compound, space group, system, method, remark, result, measured
triclinic ordered LiCaBr0.5Cl2.5, "P1, #1", -, r2SCAN, without LO-TO splitting, highest phonon wavenumber at q = 0 (without LO–TO splitting) 282 cm-1, -
tetragonal C2 Co4 Cu1 Fe1 Sc2, "I4/mmm, #139", -, HSE06, -, Voigt–Reuss–Hill shear modulus 100.7 GPa; aggregate Young's modulus Y (VRH) 262.3 GPa; ν_VRH 0.303; aggregate compressional wave velocity V_P 7.063 km/s; shear sound speed (polycrystalline) 3.756 km/s; elastic Debye temperature θ_D 563.3 K, -
sphalerite (ZnS), -, -, evGW0@r2SCAN, -, theoretical direct band gap 3.757 eV, "band gap = 3.84 eV (β, zincblende)"
orthorhombic B3 N2 P1, "Cmcm, #63", -, r2SCAN, doubtful: it includes the strain energy of another functional's geometry, E_form -0.66 eV per atom, -
triclinic ordered Mg0.5Cd0.5GeP1.5As0.5, "P1, #1", +4.5% [010] uniaxial strain, r2SCAN, -, energy relative to the unstrained structure 10.32 meV atom⁻¹; uniaxial stress σ (positive in tension) 3.337 GPa, -
rhombohedral C2 In1 O6 Rb1, "R-3, #148", -, PBEsol, -, E_form -1.66 eV per atom, -
monoclinic Bi2 Cu1 Mn1 O6, "C2/m, #12", -, r2SCAN, not the ground state, volume 12.1 Å^3/atom, -
monoclinic Co1 Fe6 Ni2 Pd3, "C2/m, #12", -, PBEsol, -, alloy formation enthalpy from the Cmmm parent compounds Fe2NiPd and Fe2CoPd -0.230 meV atom⁻¹; ν_VRH 0.305; aggregate compressional wave velocity V_P 5.890 km/s; shear sound speed (polycrystalline) 3.119 km/s; elastic Debye temperature θ_D 452.7 K, -
CsRbLi2Zn2O4, C222, +2% uniaxial strain along [001], r2SCAN, -, lowest zone-centre optic mode frequency (negative when imaginary) 46.00 cm-1; one-third of the trace of the high-frequency dielectric tensor 3.422; direction-averaged n(0) 1.850, -
tetragonal Ag1 Al1 Ca2 S4, "I-42m, #121", -, r2SCAN+D3(BJ), -, static ε_r 7.0, -
tetragonal B2 Co2 Hf1, "I4/mmm, #139", -, LDA (VWN), -, electronic density of states near the Fermi level (within about 0.2 eV) 0.377 states/eV per atom, -
cotunnite-type CaH2, "Pnma, #62", -, HSE06, -, theoretical E_gap 4.12 eV, -
Na2Mg2SbP, P4/nmm, 2 + 2 superlattice, PBEsol, -, conduction-band effective mass 0.15 m_0, -
MgInIBrCl, Pmmm, -, PBEsol, -, volume 29.4 Å^3/atom, -
tetragonal Fe1 Zn1 Zr2, "P4/mmm, #123", -, PBEsol, -, aggregate compressional wave velocity V_P 4.883 km/s; shear sound speed (polycrystalline) 2.197 km/s; elastic Debye temperature θ_D 288.8 K, -
orthorhombic ordered Sn0.5Ge0.5, "Pmna, #53", -1% [010] uniaxial strain, PBEsol, -, volume 28.3 Å^3/atom, -
cubic Al1 Sc2 Ti1, "Fm-3m, #225", -, SCAN+rVV10, -, electronic density of states near the Fermi level (within about 0.2 eV) 0.839 states/eV per atom; ⟨v_F⟩ 2.947 10⁵ m/s; spin polarisation near the Fermi level 5.25 %; largest on-site spin moment 1.691 μ_B, -
rhombohedral Ba2 Mg1 O8 V2, "R-3m, #166", -, AK13, -, one-third of the trace of the high-frequency dielectric tensor 3.540; direction-averaged n(0) 1.881; Δn (n_e − n_o) 0.056, -
tetragonal ordered Sc0.5Ga0.25Al0.25N, "P4/mmm, #123", -, PBEsol, -, elastic Debye temperature θ_D 863.9 K, -
orthorhombic Al3 Ti1, "Fmmm, #69", -, HSE06, -, theoretical E_gap 0.00 eV, "Al3 Ti1 (phase not stated): band gap = 0 eV (metallic, no gap)"
monoclinic Br3 H3 Hf3 S2 Te1, "Cm, #8", -, r2SCAN+D3(BJ), -, ρ 7.012 g/cm3; ⟨d_NN⟩ 2.363 angstrom; lattice constant a 6.159 angstrom; unit-cell parameter b 10.67 angstrom; c-axis length 7.270 angstrom; β (conventional cell) 105.9 °, -
Td-WSe2, -, -, rVV10, without LO-TO splitting, highest phonon wavenumber at q = 0 (without LO–TO splitting) 281 cm-1, WSe2 (P63/mmc): highest zone-centre phonon = 310 cm⁻¹ (resonant Raman scattering)
trigonal I1 In1 O6 Ra1, "P312, #149", same cell size and shape as RaAlO6I, r2SCAN, without LO-TO splitting, highest phonon wavenumber at q = 0 (without LO–TO splitting) 753 cm-1, -
ZnHfN2, P3m1, +3% uniaxial strain along [0001], r2SCAN, -, volume 12.2 Å^3/atom, -
Mg3ZnO4, Pmmm, at 8 GPa, rigid-ion Morse (force field), -, volume 9.0 Å^3/atom, -
Al4SnSiSe2, I-4, -, PBEsol, -, aggregate compressional wave velocity V_P 5.194 km/s; shear sound speed (polycrystalline) 2.818 km/s; elastic Debye temperature θ_D 320.4 K, -
monoclinic Bi1 La1 O2 Se1, "P21/m, #11", -, PBEsol, without LO-TO splitting, highest phonon wavenumber at q = 0 (without LO–TO splitting) 437 cm-1, -
tetragonal Fe1 Ge1 K2 Te4, "I-42m, #121", -1% [001] uniaxial strain, HSE06, doubtful: the cell isn't fully relaxed, total magnetic moment per atom 0.50 μ_B/atom, -
PuCl3, P63/m, +3% biaxial strain in the (0001) plane, PBEsol, -, largest on-site spin moment 4.734 μ_B; energy relative to the unstrained structure 6.382 meV atom⁻¹; average in-plane stress (σ_xx + σ_yy)/2 (tensile > 0) 1.279 GPa, -
LuNiSiN, P4/nmm, -, SevenNet-l3i5 (machine-learned potential), -, lowest zone-centre optic mode frequency (negative when imaginary) 71.10 cm-1, -
hexagonal N1 Nb1, "P-62m, #189", -, PBEsol+DMFT, -, highest long-lived on-site d-electron moment in the paramagnetic (PM) phase 0.049 μ_B; max. instantaneous d moment 1.626 μ_B; quasiparticle mass renormalisation 1.071, -
Ca2RhAuN, P4/mmm, -, SG4, -, lowest zone-centre optic mode frequency (negative when imaginary) 34.11 cm-1, -